DFT results

Nb2Pt2S6TeSe in Cm; vdW-DF; density of states N(E) averaged over approximately E_F ± 0.4 eV: 0.384 states/eV per atom
Fe3O8Pb2Y in P4/mmm, No. 123; PBEsol; magnetization M: 0.75 Bohr magnetons per atom
Mg2Hg3SSe4 in R3m; HSE06; volume per atom: 27.5 Å^3/atom
AlCo4GaLa4 in C2, No. 5; PBEsol; density of states N(E) averaged over approximately E_F ± 0.2 eV: 0.855 states/eV per atom
C2H8MgN2O4S2 in P21/c, No. 14, at a pressure of 2 GPa; HSE06+D3; a: 7.434 Å; unit-cell parameter b: 9.029 Å; lattice parameter c: 6.625 Å; calculated density: 1.692 g/cc; average distance from each atom to its closest neighbor: 1.141 Å; min. O–1NN distance: 0.974 Å [experimental value: C2H8MgN2O4S2 (P21/c): a = 7.872, c = 7.495 Å (powder XRD, on the paper's own axes)]
AsIn3Sb2 in I4/mmm, No. 139, +0.8% strain applied along the [110] axis; PET-OMat-S (machine-learned potential); volume per atom: 27.5 Å^3/atom
C2H6O6 in P21/c, No. 14, at a pressure of 1.5 GPa; r²SCAN+D3(BJ) (remark: without LO-TO splitting); top zone-centre optical mode: 3167 cm⁻¹ [experimental value: C2H6O6 (P21/c) at ambient pressure: highest zone-centre phonon 3498 cm⁻¹ (295 K, polarized infrared reflectance)]
Fe2Mn5Pt3 in P4/mmm, No. 123, keeping the Mn5Fe2Ni3 lattice; PBEsol; density of states N(E) averaged over approximately E_F ± 0.2 eV: 1.169 states/eV per atom; spin polarization near E_F: 9.29 %; maximum local spin moment: 3.338 μB
Rh (metallic rhodium) in Fm-3m, No. 225, biaxially strained by -1% in the (110) plane; r2SCAN; volume per atom: 13.5 Å^3/atom [experimental value: unstrained Rh (Fm-3m): volume 13.75 Å³/atom (diffraction)]
Ge2Ni3SiTi3 in Imm2, No. 44, keeping the Ti3Pt3Ge2Si lattice; HSE06; computed minimum vertical band gap: 0.934 eV
YAlO3 (yttrium monoaluminate) in Pnma, No. 62, +1% equibiaxial strain in (001), other strain components zero; PET-MAD-S 1.6 (machine-learned potential); E_strain: 2.838 meV atom⁻¹; average in-plane stress (tensile positive): 4.368 GPa
Al3Zr2 in Fdd2, No. 43; PBEsol; density of states N(E) averaged over approximately E_F ± 0.2 eV: 0.571 states/eV per atom
B8 baria, biaxially strained by -1.6% in the (11-20) plane; TASK; strong-absorption onset (α = 10 μm⁻¹): 5.250 eV; optical reflectivity at a wavelength of 589 nm: 10.22 %; n at 589 nm: 1.940; optical constant k at λ = 589 nm: 0.000; n at 193 nm: 2.323; optical constant k at λ = 193 nm: 0.597 [experimental value: unstrained BaO (Fm-3m): refractive index 1.98 (at 589.3 nm, 293 K)]
Al7As2P5 in R3m, No. 160; MACE-MPA-0 (machine-learned potential); formation energy per atom: -0.58 eV per atom
Ag4In3O4S4Sb in I4mm, No. 107; TM (remark: doubtful: it includes the strain energy of another functional's geometry); formation energy per atom: -0.68 eV per atom
ordered Ga0.5Al0.5As in Pmc21, No. 26; evGW0@r²SCAN; computed minimum vertical band gap: 2.064 eV
wurtzite magnesium telluride; r2SCAN; volume per atom: 33.7 Å^3/atom [experimental value: volume 32.42 Å³/atom (diffraction)]
p-chloranil (C6Cl4O2), biaxially strained by -1.5% in the (001) plane; rVV10 (remark: doubtful); electron effective mass: 3.34 m0
L12 Co3Pt; r2SCAN (remark: doubtful); average electron speed at the Fermi level: 3.855 10⁵ m/s
A15 Nb3Si in Pm-3n, No. 223, biaxially strained by +2.4% in the (111) plane; LDA; density of states N(E) averaged over approximately E_F ± 0.2 eV: 1.278 states/eV per atom; E_strain: 15.70 meV atom⁻¹; average in-plane stress (tensile positive): 6.259 GPa
Hg2Be3Se3Te2 in Cm; r2SCAN; volume per atom: 23.7 Å^3/atom
AlGa4NP4 in R3m, No. 160, biaxially strained by -4.5% in the (0001) plane; r2SCAN; computed minimum vertical band gap: 0.251 eV
Co10Ir5Rh in C222, No. 21; optPBE-vdW (remark: doubtful: it includes the strain energy of another functional's geometry); formation energy per atom: 0.06 eV per atom
CN2Pd in P63/mmc, No. 194; MS1 (remark: doubtful: a missing or small moment may come from starting with too little spin, or none); computed band gap E_g: 0.00 eV
Ba2GeO6Ta in P4/mmm, No. 123; optB86b-vdW; density of states N(E) averaged over approximately E_F ± 0.2 eV: 0.076 states/eV per atom
In2Pd3Sn3 in R-3m, No. 166; r2SCAN; volume per atom: 20.6 Å^3/atom
Hf2Mo2V3 in R-3m, No. 166; HSE06 (remark: doubtful: this method may have relaxed the cell to another structure than the given one); volume per atom: 16.3 Å^3/atom
BeHgSe4Zn2 in R3m, No. 160, +2% strain applied along the [0001] axis; r2SCAN; avg. transverse strain ε_T: -0.571 %
Ne (neon) in Fm-3m, No. 225; rVV10 (remark: doubtful: two programs disagree under rVV10); volume per atom: 18.5 Å^3/atom
MgPb3S4 in C2/m, No. 12; HSE06; min. Mg–1NN distance: 2.640 Å; d_max from Mg to its first coordination shell: 2.729 Å
As3BiSe6 in P21/m, No. 11, +1.5% equibiaxial strain in (001), other strain components zero; PET-MAD-S 1.6 (machine-learned potential); E_strain: 2.440 meV atom⁻¹; average in-plane stress (tensile positive): 0.919 GPa
GaAl3BP5 in R3m; GFN1-xTB (tight binding) (remark: without LO-TO splitting); top zone-centre optical mode: 643 cm⁻¹